Within r2SCAN+D3(BJ)-ATM, Sn₃Pd₈ (space group #12) (+1.5% [100] uniaxial strain) is found to have a volume of 16.1 Å³ per atom.
Zn₂Sn₃Te₅ (space group #166) (at 4 GPa) was studied in DFT (PBEsol), where its volume equals 25.7 Å³ per atom.
Within PBEsol+D3(BJ), Sr4Al6O12S (space group I-43m) is found to have a volume of 17.0 Å³ per atom.
In2TiFCl4 (space group P4/mmm) was studied in DFT (PBEsol), where its volume equals 25.7 Å³ per atom.
Cu₄Ni₅Rh (space group #123) was studied in PET-OMat-S (machine-learned potential), where its volume equals 11.5 Å³ per atom.
Within DFT (PBEsol), Ir₈Ge (space group #139) is found to have a volume of 14.2 Å³ per atom.
NiZr₃O (space group #63) (biaxial ε_∥ = +0.75%, (010) plane) was studied in r2SCAN meta-GGA, where its volume equals 16.2 Å³ per atom.
Ga5AlAs4Sb2 (space group P3m1) (-2.4% biaxial strain in the (0001) plane) was studied in r2SCAN meta-GGA, where its volume equals 23.8 Å³ per atom.
UK₂O₄ (space group #139) (biaxial ε_∥ = +1%, (100) plane) was studied in DFT (PBEsol), where its volume equals 17.8 Å³ per atom. In experiments on unstrained UK2O4 (I4/mmm), the volume is 17.62 Å³/atom (diffraction).
Within DFT (PBEsol), TaNb₅ (space group #189) is found to have a volume of 18.0 Å³ per atom.
Within r2SCAN meta-GGA, TaY₂N₃O (space group #71) is found to have a volume of 13.6 Å³ per atom.
Zn₄FeLu (space group #216) was studied in HISS, where its volume equals 16.0 Å³ per atom.
Cu₂SrGeSb₂ (space group #164) (biaxial ε_∥ = +1%, (0001) plane) was studied in DFT (PBEsol), where its volume equals 22.0 Å³ per atom.
La₂GeBr₂ (space group #166) was studied in HSE06+D3, where its volume equals 33.9 Å³ per atom.
Within AM05, V₂ScB₆ (space group #194) is found to have a volume of 8.3 Å³ per atom.
Au₅Y₂P₂ (space group #123) was studied in PET-OMat-S (machine-learned potential), where its volume equals 19.6 Å³ per atom.